Computed values

Cu5In (space group C2/m), +3% biaxial strain in the (001) plane | PET-OMat-S (machine-learned potential) (remark: without LO-TO splitting) | highest optical phonon frequency at Γ: 228 cm⁻¹
RhPt2Cu (space group Pmmm), on the lattice of CoPt2Cu | GGA-PBEsol (remark: without LO-TO splitting) | highest optical phonon frequency at Γ: 260 cm⁻¹
MnTlAl2 (space group I4/mmm) | GGA-PBEsol (remark: not the ground state; without LO-TO splitting) | highest optical phonon frequency at Γ: 288 cm⁻¹
Cd2SnS2Te (space group P3m1) | HSE (remark: doubtful: it includes the strain energy of another functional's geometry) | E_form: -0.42 eV atom⁻¹
InAlBi2 (space group I-42d) | r²SCAN | lowest Γ-point phonon frequency excluding acoustic modes (imaginary reported as negative): 31.80 cm⁻¹
CdHgSe2 (space group P4/mmm) | HSE | atomic volume: 23.3 Å^3/atom
CsRb4I4Cl (space group Immm) | PET-OMAD-S (machine-learned potential) | bulk elastic modulus: 11 GPa
ZrNiCuSi2 (space group I-4m2), +2.4% uniaxial strain along [100], other dimensions held | SevenNet-l3i5 (machine-learned potential) | lowest Γ-point phonon frequency excluding acoustic modes (imaginary reported as negative): 128.7 cm⁻¹
Sn6S5Se (space group C2/m) | r²SCAN | mass per unit volume: 5.258 g/cc | average nearest-neighbor distance: 2.855 angstrom | a-axis length: 7.149 angstrom | lattice parameter b: 12.46 angstrom | cell parameter along the c axis: 7.163 angstrom | angle between the a and c axes of the conventional cell: 109.6 degrees
Mg2CdZn2O5 (space group I-4m2) | HSE | lowest Γ-point phonon frequency excluding acoustic modes (imaginary reported as negative): 72.14 cm⁻¹
SnSiC (space group P-3m1), +3% uniaxial strain along [1-100] | r²SCAN | atomic volume: 18.2 Å^3/atom
YSc3Pt4Sb4 (space group P-43m) | GGA-PBEsol (remark: doubtful) | total (electronic + ionic) dielectric constant: 20.6
zincblende AlN, -3% uniaxial strain along [110], other dimensions held | evGW0@r2SCAN | computed minimum direct band gap: 6.527 eV; vs experimental value: AlN (F-43m): smallest direct gap 5.93 eV (film, spectroscopic ellipsometry)
Cs3RbAu4 (space group Pm-3m) | GGA-PBEsol | atomic volume: 44.2 Å^3/atom
CuPt-ordered InAlP2 (space group R3m), at 2 GPa | GFN1-xTB (tight binding) | atomic volume: 23.1 Å^3/atom
SrLaAg2Si2 (space group P-3m1) | r²SCAN | E_form: -0.51 eV atom⁻¹
LaPtGe2Si (space group I4mm) | HSE (remark: without LO-TO splitting) | highest optical phonon frequency at Γ: 363 cm⁻¹
CaAg2La (space group Immm) | PET-OMAD-S (machine-learned potential) | max. Γ phonon freq. (computed cell): 161.3 cm⁻¹
NiSe2 (space group P-3m1), -2.4% biaxial strain in the (0001) plane | vdW-DF-cx | average DOS within approximately ±0.2 eV of the Fermi level: 0.546 states/eV per atom | mean carrier speed at the Fermi energy: 4.963 10⁵ m/s | strain energy: 10.77 meV/atom | mean in-plane normal stress in the tension-positive convention: -4.079 GPa
B2 RuSi, +1.12% shear strain between [110] and [001] | HSE | computed energy band gap: 0.00 eV; vs experimental value: unstrained RuSi (P213): band gap 0.31 eV (activated resistivity)
WPt2S6 (space group C2/m) | GGA-PBEsol (remark: doubtful: it includes the strain energy of another functional's geometry) | E_form: -0.40 eV atom⁻¹
Hf2MoAu (space group P4/mmm) | GGA-PBEsol | average DOS within approximately ±0.2 eV of the Fermi level: 0.751 states/eV per atom | mean carrier speed at the Fermi energy: 4.243 10⁵ m/s | Hill-averaged shear modulus GH: 55.51 GPa | isotropic Young's modulus in the Voigt–Reuss–Hill (VRH) scheme: 149.8 GPa | elastic stiffness c11: 249.6 GPa | elastic stiffness c12: 138.3 GPa
Pt, -0.5% biaxial strain in the (110) plane | r2SCAN+SOC | average DOS within approximately ±0.2 eV of the Fermi level: 1.574 states/eV per atom | mean carrier speed at the Fermi energy: 4.139 10⁵ m/s | Drude plasma energy ħω_p averaged over directions: 7.614 eV | orientation-averaged ρλ product: 4.327 10⁻¹⁶ Ω m² | strain energy: 0.554 meV/atom | mean in-plane normal stress in the tension-positive convention: -1.185 GPa; vs experimental value: unstrained Pt (Fm-3m): plasma energy 6.6 eV (300 K, infrared Drude fit)
YRhTe (space group F-43m), -1.6% biaxial strain in the (111) plane | r2SCAN0 | computed minimum direct band gap: 1.713 eV
CuPO4 (space group I-4) | WC | atomic volume: 12.0 Å^3/atom
ilmenite-type ZnTiO3 (space group R-3), +2.25% uniaxial strain along [0001], other dimensions held | LDA | strain energy: 4.035 meV/atom | uniaxial stress σ (positive in tension): 6.074 GPa
BaIrRh (space group Imma) | MACE-MPA-0 (machine-learned potential) (remark: without LO-TO splitting) | highest optical phonon frequency at Γ: 158 cm⁻¹
ZrMoSe3Te (space group P3m1), +1% biaxial strain in the (0001) plane | TPSS | average DOS within approximately ±0.2 eV of the Fermi level: 0.383 states/eV per atom
Zr4ZnC2Sb (space group P-6m2), on the lattice of Zr4SnC2Sb | LDA | average DOS within approximately ±0.2 eV of the Fermi level: 0.591 states/eV per atom
beta-Sn (space group I41/amd) | LDA+SOC (remark: without LO-TO splitting) | highest optical phonon frequency at Γ: 135 cm⁻¹; vs experimental value: highest zone-centre phonon 132.5 cm⁻¹ (β-Sn, Γ5 mode, neutron scattering)
TiWN2 (space group Pmm2) | r²SCAN | a-axis length: 2.790 angstrom | lattice parameter b: 2.863 angstrom | cell parameter along the c axis: 4.949 angstrom | mass per unit volume: 10.91 g/cc | average nearest-neighbor distance: 2.149 angstrom
SrH2PbO2BrCl (space group Cm), +2% uniaxial strain along [100] | GGA-PBEsol | atomic volume: 18.3 Å^3/atom